r2SCAN meta-GGA predicts that K3CuF5 (P-1) has a maximum local magnetic moment of 0.80 μ_B.
r2SCAN+rVV10 predicts that Ni2Mn3V3O12 (nickel manganese vanadium oxide) (P1, #1) has a maximum local magnetic moment of 3.30 μ_B, a net magnetization of 0.00 T and a lowest energy among non-FM spin configurations, referenced to FM of -27 meV per magnetic atom.
r2SCAN+U gives Co2ReO6 (cobalt rhenium oxide) (P42nm, #102) a maximum local magnetic moment of 2.56 μ_B, a net magnetization of 0.00 T and a lowest energy among non-FM spin configurations, referenced to FM of -2 meV per magnetic atom.
r2SCAN meta-GGA predicts that MnTh3Sb3N3 (P4/nmm, #129) has a maximum local magnetic moment of 4.07 μ_B, a net magnetization of 0.00 T, a magnitude of the spin polarisation P at the Fermi energy of 0.0 % and a lowest energy among non-FM spin configurations, referenced to FM of -307 meV per magnetic atom.
r2SCAN meta-GGA predicts that the Co-Ga compound Co5Ga3 (Immm, #71) (remark: the magnetic order is undecided) has a maximum local magnetic moment of 1.94 μ_B, a net magnetization of 0.65 T, a magnitude of the spin polarisation P at the Fermi energy of 52 % and a lowest energy among non-FM spin configurations, referenced to FM of -2 meV per magnetic atom.
r2SCAN+U predicts that Li4Ni2Cr3O9 (lithium nickel chromium oxide) (C2, #5) has a maximum local magnetic moment of 2.31 μ_B, a net magnetization of 0.91 T, a magnitude of the spin polarisation P at the Fermi energy of 100 % and a lowest energy among non-FM spin configurations, referenced to FM of 15 meV per magnetic atom.
r2SCAN+rVV10 predicts that manganese germanium nitride (MnGeN2) (P-4m2, #115) has a maximum local magnetic moment of 3.65 μ_B, a net magnetization of 0.00 T and a lowest energy among non-FM spin configurations, referenced to FM of -463 meV per magnetic atom. In experiments on MnGeN2 (Pna21), the ordered moment is 3.5 μB (for Mn, 298 K).
r2SCAN meta-GGA predicts that K2CmF6 (Immm, #71) (remark: the magnetic order is undecided) has a maximum local magnetic moment of 5.59 μ_B, a net magnetization of 0.47 T and a lowest energy among non-FM spin configurations, referenced to FM of 0.0 meV per magnetic atom.
r2SCAN+U predicts that cubic perovskite SrCrO3 (Pm-3m) has a maximum local magnetic moment of 1.72 μ_B, a net magnetization of 0.00 T, a magnitude of the spin polarisation P at the Fermi energy of 0.0 % and a lowest energy among non-FM spin configurations, referenced to FM of -44 meV per magnetic atom. As measured, SrCrO3 (tetragonal perovskite, P4/mmm) has an ordered moment of 0.8 μB (for Cr, minority tetragonal phase).
r2SCAN meta-GGA predicts that LaIr2Sb2 (lanthanum iridium antimonide) (P4/nmm, #129) has a maximum local magnetic moment of 0.35 μ_B, a net magnetization of 0.04 T, a magnitude of the spin polarisation P at the Fermi energy of 13 % and a lowest energy among non-FM spin configurations, referenced to FM of 0.0 meV per magnetic atom.
r2SCAN meta-GGA gives Ag3RuO4 (silver ruthenium oxide) (P-1, #2) a maximum local magnetic moment of 1.41 μ_B and a net magnetization of 0.32 T.
r2SCAN meta-GGA gives Ta4FeP (tantalum iron phosphide) (I422, #97) a maximum local magnetic moment of 1.65 μ_B, a net magnetization of 0.00 T, a magnitude of the spin polarisation P at the Fermi energy of 0.0 % and a lowest energy among non-FM spin configurations, referenced to FM of -62 meV per magnetic atom.
r2SCAN meta-GGA gives manganese oxyhydroxide (MnO(OH)) (C2/m, #12) a maximum local magnetic moment of 3.25 μ_B, a net magnetization of 0.00 T and a lowest energy among non-FM spin configurations, referenced to FM of -60.9 meV per magnetic atom.
r2SCAN meta-GGA gives BaFe4O7 (barium iron oxide) (P312, #149) a maximum local magnetic moment of 3.85 μ_B, a net magnetization of 0.00 T and a lowest energy among non-FM spin configurations, referenced to FM of -413 meV per magnetic atom.
r2SCAN meta-GGA predicts that the Co-Ni-Zn compound Co2NiZn (Pmma, #51) (remark: the magnetic order is undecided) has a maximum local magnetic moment of 1.94 μ_B, a net magnetization of 0.99 T, a magnitude of the spin polarisation P at the Fermi energy of 65 % and a lowest energy among non-FM spin configurations, referenced to FM of 3 meV per magnetic atom.
r2SCAN meta-GGA predicts that MgMn3N (magnesium manganese nitride) (Pm-3m, #221) (remark: the magnetic order is undecided) has a maximum local magnetic moment of 3.13 μ_B, a net magnetization of 0.00 T, a magnitude of the spin polarisation P at the Fermi energy of 0.0 % and a lowest energy among non-FM spin configurations, referenced to FM of -2 meV per magnetic atom.
r2SCAN+U predicts that dwornikite (NiSO4·H2O) has a maximum local magnetic moment of 1.74 μ_B, a net magnetization of 0.00 T and a lowest energy among non-FM spin configurations, referenced to FM of -2 meV per magnetic atom.
r2SCAN meta-GGA predicts that Co2Rh4GaGe (cobalt rhodium gallium germanide) (R-3m, #166) has a maximum local magnetic moment of 2.01 μ_B, a net magnetization of 0.57 T, a magnitude of the spin polarisation P at the Fermi energy of 31 % and a lowest energy among non-FM spin configurations, referenced to FM of 96 meV per magnetic atom.
r2SCAN meta-GGA gives LiFeAlSi (F-43m) a maximum local magnetic moment of 1.64 μ_B, a net magnetization of 0.00 T, a magnitude of the spin polarisation P at the Fermi energy of 0.0 % and a lowest energy among non-FM spin configurations, referenced to FM of -35 meV per magnetic atom.
r2SCAN+U predicts that MnFeF6 (P4/mmm) (remark: the magnetic order is undecided) has a maximum local magnetic moment of 4.12 μ_B, a net magnetization of 0.10 T, a magnitude of the spin polarisation P at the Fermi energy of 100 % and a lowest energy among non-FM spin configurations, referenced to FM of -4 meV per magnetic atom.
r2SCAN+U+rVV10 predicts that chromium(II) iodide (CrI2) (Pnnm, #58) has a maximum local magnetic moment of 3.76 μ_B, a net magnetization of 0.46 T and a lowest energy among non-FM spin configurations, referenced to FM of 20.3 meV per magnetic atom. In experiments on CrI2 (Cmc21), the ordered moment is 2.95 μB (for Cr, 8 K, time-of-flight neutron powder diffraction).
r2SCAN meta-GGA gives Co2P (Pnma) a maximum local magnetic moment of 1.23 μ_B, a net magnetization of 0.00 T, a magnitude of the spin polarisation P at the Fermi energy of 0.0 % and a lowest energy among non-FM spin configurations, referenced to FM of -29 meV per magnetic atom.
r2SCAN+rVV10 gives Ca4CrSe5 (calcium chromium selenide) (C2/m, #12) a maximum local magnetic moment of 3.56 μ_B, a net magnetization of 0.00 T and a lowest energy among non-FM spin configurations, referenced to FM of -4 meV per magnetic atom.
r2SCAN+U predicts that CsKCoO3 (cesium potassium cobalt oxide) (Ama2, #40) has a maximum local magnetic moment of 2.84 μ_B, a net magnetization of 0.00 T and a lowest energy among non-FM spin configurations, referenced to FM of -263.5 meV per magnetic atom.
r2SCAN+U+rVV10 gives rubidium tetrachloromanganate(II) (Rb2MnCl4) (I4/mmm, #139) a maximum local magnetic moment of 4.45 μ_B, a net magnetization of 0.00 T and a lowest energy among non-FM spin configurations, referenced to FM of -33 meV per magnetic atom. In the lab, it shows an ordered moment of 4.4 μB (tetragonal, for Mn, 4.2 K).
r2SCAN+U predicts that Cs2FeCl6 (cesium iron chloride) (Fm-3m, #225) has a maximum local magnetic moment of 3.79 μ_B, a net magnetization of 0.17 T, a magnitude of the spin polarisation P at the Fermi energy of 99 % and a lowest energy among non-FM spin configurations, referenced to FM of 12 meV per magnetic atom.
r2SCAN meta-GGA predicts that YbFeGe (ytterbium iron germanide) (C2/m, #12) has a maximum local magnetic moment of 2.77 μ_B, a net magnetization of 0.00 T, a magnitude of the spin polarisation P at the Fermi energy of 0.0 % and a lowest energy among non-FM spin configurations, referenced to FM of -14 meV per magnetic atom.
r2SCAN meta-GGA predicts that the Eu-Mg-Ga compound EuMgGa (Pnma, #62) has a maximum local magnetic moment of 6.86 μ_B, a net magnetization of 0.00 T, a magnitude of the spin polarisation P at the Fermi energy of 0.0 % and a lowest energy among non-FM spin configurations, referenced to FM of -17 meV per magnetic atom.
r2SCAN meta-GGA predicts that AgCu(SeO3)2 (P21/m, #11) has a maximum local magnetic moment of 0.69 μ_B and a net magnetization of 0.00 T.
r2SCAN meta-GGA gives CaMnN (calcium manganese nitride) (P42/mmc, #131) a maximum local magnetic moment of 3.02 μ_B, a net magnetization of 0.00 T, a magnitude of the spin polarisation P at the Fermi energy of 0.0 % and a lowest energy among non-FM spin configurations, referenced to FM of -253 meV per magnetic atom.
DFT (PBE) gives TiMnPd2Sb2 (titanium manganese palladium antimonide) (I-42d, #122) a maximum local magnetic moment of 4.10 μ_B, a net magnetization of 0.00 T and a lowest energy among non-FM spin configurations, referenced to FM of -23.3 meV per magnetic atom.
r2SCAN+U gives K2CoO3 (potassium cobalt oxide) (Cmce, #64) a maximum local magnetic moment of 2.85 μ_B, a net magnetization of 0.00 T and a lowest energy among non-FM spin configurations, referenced to FM of -257 meV per magnetic atom.